Computed values

Experimentally, ZnWO4 (P2/c) has a highest zone-centre phonon of 906.9 cm⁻¹ (wolframite, highest Raman-active mode (Ag); infrared modes not listed, Raman spectroscopy). Within PBE0, wolframite-type ZnWO₄ (remark: without LO-TO splitting) is found to have a highest zone-center phonon of 929 cm⁻¹.
Experiment gives Cu3PS4 (Pmn21) a = 7.289, b = 6.334, c = 6.083 Å (single crystal, 296 K, single-crystal XRD, on the paper's own axes). Within r2SCAN-L, Cu3PS4 (space group Pmn21) is found to have a lattice constant a of 7.248 Å, a lattice constant b of 6.315 Å and a lattice constant c of 6.063 Å.
In experiments on PrH2 (Fm-3m), the volume is 13.99 Å³/atom (diffraction). Within optB86b-vdW, fluorite-type PrH₂ is found to have a volume of 14.1 Å³ per atom.
scheelite-type CaWO₄ was studied in BEEF-vdW, where its calculated least direct gap equals 4.17 eV.
As measured, Cs2SnP2Se6 (P21/c) has a volume of 32.97 Å³/atom (293 K, diffraction). Cs₂SnP₂Se₆ (space group P2₁/c, monoclinic) was studied in rVV10, where its volume equals 33.2 Å³ per atom.
Experimentally, AgInSe2 (I-42d) has a band gap of 1.18 eV. Within HISS, chalcopyrite AgInSe₂ (on the r2SCAN+rVV10 structure) is found to have a calculated least direct gap of 1.31 eV.
When AgBr (Fm-3m) is measured, the zone-centre LO phonon is 139 cm⁻¹ (low-temperature value where available). rock salt AgBr (space group Fm3̄m, cubic) was studied in HSEsol, where its highest phonon at Γ with LO-TO splitting equals 130 cm⁻¹ and its LO phonon at Γ equals 130 cm⁻¹.
Within r2SCAN, HfAu₂ (space group I4/mmm, tetragonal) is found to have a volume of 18.3 Å³ per atom.
Within vdW-DF2, La₃LuSe₆ (space group Pnnm, orthorhombic) is found to have a formation energy of -2.06 eV per atom.
Na3Sn2ClF6 (space group R-3c) (on the r2SCAN structure) was studied in r2SCANh, where its calculated least direct gap equals 4.50 eV.
CsSmCdSe₃ (space group Cmcm, orthorhombic) was studied in PBE0, where its formation energy equals -1.58 eV per atom.
Measurements on GaAs (F-43m) find a = 5.653 Å (zincblende, 300 K). Within HSE06, cubic GaAs is found to have a lattice constant a of 5.681 Å.
When RbF (Fm-3m) is measured, the static permittivity is 5.99 (4.2 K). rock salt RbF (space group Fm3̄m, cubic) was studied in RPBE, where its static dielectric constant equals 9.3.
Within r2SCANh, NaLiHSiB₃O₈ (space group P2₁/c, monoclinic) is found to have a lattice constant a of 6.731 Å, a lattice constant b of 13.775 Å, a lattice constant c of 7.657 Å and a cell angle β of 124.17 degrees.
As measured, Bi2MnTe4 (R-3m) has a = 4.331, c = 40.915 Å (powder X-ray diffraction refinement). Within HSE06, Bi₂MnTe₄ (space group R3̄m, rhombohedral) is found to have a lattice constant a of 4.335 Å and a lattice constant c of 42.821 Å.
Within HSEsol, AlTi₄N₃ (space group P6₃/mmc, hexagonal) is found to have a formation energy of -1.70 eV per atom.
Experimentally, SbSeI (Pnma) has a highest zone-centre phonon of 207 cm⁻¹ (film, Raman). SbSeI (space group Pnma, orthorhombic) was studied in HSEsol (remark: without LO-TO splitting), where its highest zone-center phonon equals 227 cm⁻¹.
When Sr (Fm-3m) is measured, the longitudinal speed of sound is 2.7 km/s, the transverse speed of sound is 1520 m/s and the Debye temperature is 147 K (low temperature). Within vdW-DF3-opt2, face-centered cubic Sr is found to have a longitudinal speed of sound of 2.84 km/s, a transverse speed of sound of 1.62 km/s and a Debye temperature of 133 K.
In the lab, HfN (Fm-3m) shows a shear modulus of 174 GPa (rock salt), a Young's modulus of 420 GPa (ceramic, 298 K, 5% porosity), a Poisson's ratio of 0.28 (sound velocity), a C11 of 679 GPa (rock salt) and a C12 of 119 GPa (rock salt). Within SCAN, rock-salt HfN (space group Fm-3m) is found to have an isotropic shear modulus of 162 GPa, an isotropic Young's modulus of 412 GPa, an isotropic Poisson's ratio of 0.268, an elastic constant C11 of 642 GPa, an elastic constant C12 of 124 GPa and an elastic constant C13 of 124 GPa.
Measurements on TlAgSe2 (phase not stated) find a band gap of 0.72 eV. Within LAK, TlAgSe₂ (space group P3̄1m, trigonal) (on the r2SCAN+rVV10 structure) is found to have a calculated band gap of 0.00 eV.
In the lab, Gd2CuO4 (I4/mmm) shows an electronic permittivity of 5.9 (single crystal, in the basal plane, 300 K, infrared reflectance). Gd₂CuO₄ (space group I4/mmm, tetragonal) (on the r2SCAN+rVV10 structure) was studied in PBEsol+U (remark: on the structure from r²SCAN+rVV10), where its electronic permittivity equals 6.91.
Experiment gives KCl (Fm-3m) a bulk modulus of 18.1 GPa (sylvite, single crystal, 298 K, adiabatic). Within PBE+D3, rock salt KCl (space group Fm3̄m, cubic) is found to have a bulk modulus of 19 GPa.
Within PBE+U, Ba3V2O8 (space group R-3m) (remark: the highest of several in any direction) is found to have a LO phonon at Γ of 902 cm⁻¹.
In the lab, Na2W2O7 (Cmce) shows a = 7.216, b = 11.899, c = 14.716 Å (diffraction, on the paper's own axes). Within PBE0, Na2W2O7 (space group Cmce) is found to have a lattice constant a of 7.212 Å, a lattice constant b of 11.987 Å and a lattice constant c of 14.897 Å.